Sr2Au2PAs (space group P-6m2) / PET-OMat-S (machine-learned potential) / minimum optical phonon frequency ω$_{min}$ at the Γ point (imaginary modes negative) 50.44 cm^-1
ordered Cd$_{0.75}$Hg$_{0.25}$Se (space group I$\bar{4}$2m) / HSE06 hybrid DFT / minimum optical phonon frequency ω$_{min}$ at the Γ point (imaginary modes negative) 36.33 cm^-1
ordered LiBa$_{0.75}$Sr$_{0.25}$P (space group C2/m) / DFT-LDA / directionally averaged hole effective mass (harmonic mean) 0.219 m₀ / Hill-averaged shear modulus G$_H$ 34.17 GPa / E$_{Hill}$ 82.63 GPa / highest Gamma-point phonon wavenumber of the calculated cell 402.0 cm^-1 / energy relative to the composition-weighted average of LiBaP and LiSrP in their P63/mmc forms 5.743 meV/atom / Voigt-Reuss-Hill Poisson ratio ν$_{VRH}$ 0.209
ordered Sn$_{0.375}$Ge$_{0.25}$Si$_{0.375}$ (space group Cm) / GFN1-xTB (tight binding) / bulk modulus K 64 GPa
La$_3$AuGa$_2$ (space group P4/mmm), (001) biaxial strain, ε = -0.75% / optPBE-vdW / electronic density of states near the Fermi level (within about 0.2 eV) 0.975 states/eV per atom / strain energy per atom 0.489 meV/atom / direction-averaged in-plane stress σ$_{ip}$ (positive for tension) -0.193 GPa
hexagonal FeGe (space group P6/mmm), +3% biaxial strain in the (10-10) plane / LAK / net magnetic moment μ 1.25 μB/atom [measured: unstrained FeGe (cubic B20, P213): saturation moment per atom = 0.5 μB]
alpha-AlF3 (space group R-3c) / DFT (PBEsol) / calculated band gap 7.79 eV [measured: band gap = 11.0 eV (approximate value)]
CuInSn (space group P4/nmm) / WC / volume per atom 21.6 A^3/atom
SrMg2La (space group P4/mmm) / DFT (PBEsol) / elastic tensor component C$_{33}$ 43.58 GPa / elastic tensor component C$_{44}$ 26.64 GPa / orientationally averaged unscreened plasma frequency 2.977 eV / unscreened plasma energy in the basal plane 3.259 eV / bare c-axis plasma frequency ω$_p$,c 2.314 eV / ⟨ρλ⟩ (orientational average) 21.05 10⁻¹⁶ Ω m²
NaLiCdTiO$_4$ (space group I$\bar{4}$), (001) biaxial strain, ε = -1.5% / M08-SO / calculated lowest direct band-gap energy E$_{dir}$ 7.710 eV
Si2Se3S (space group C2) / DFT (PBEsol) / polycrystalline longitudinal sound velocity 3.504 km s⁻¹ / isotropic aggregate V$_S$ 2.097 km s⁻¹ / Debye temperature Θ$_D$ from the average sound velocity 237.8 K
TiTe (space group Pnma) / DFT (PBEsol) / volume per atom 20.6 A^3/atom [measured: TiTe (P63/mmc): volume = 20.34 Å³/atom (diffraction)]